HSE predicts that BaLa2SnO6 (R3) has an average volume per atom of 16.8 A^3/atom.
HSE predicts that K$_{2}$AcLaTe$_{4}$ (P2/m, monoclinic) (remark: doubtful: it includes the strain energy of another functional's geometry) has a formation energy of -1.71 eV per atom.
r2SCAN+D3(BJ) predicts that Sr$_{2}$ZnMoO$_{6}$ (I4/m, tetragonal) has a calculated bandgap energy of 2.49 eV. Experimentally, it has a band gap of 2.7 eV (powder, diffuse reflectance).
WC predicts that KScS$_{2}$ (P-3m1, trigonal) has a reciprocal of the direction-averaged inverse hole effective mass of 0.482 m0.
GGA-PBEsol predicts that Ni$_{3}$Si (Fm-3m, cubic) (remark: without LO-TO splitting) has a top zone-centre optical mode of 308 cm⁻¹.
HSE gives ScZrN (P-6m2, hexagonal) ((11-20) plane strained biaxially by +1.5%, remaining dimensions unchanged) a DOS near E$_{F}$ (about ±0.2 eV) of 0.229 states/eV per atom, a strain energy of 6.627 meV per atom and a mean in-plane stress (negative in compression) of 4.343 GPa.
HSE predicts that GdCuOSe (P4/nmm, tetragonal) (ε_[100] = +2.25%, uniaxial) has a total magnetic moment per atom of 1.75 μ_B/atom.
r2SCAN+D4 gives B5N2P2As (Imm2) (remark: doubtful) a ⟨ε$_{∞}$⟩ of 7.897 and a n$_{avg}$ (long-wavelength limit, mean over directions) of 2.810.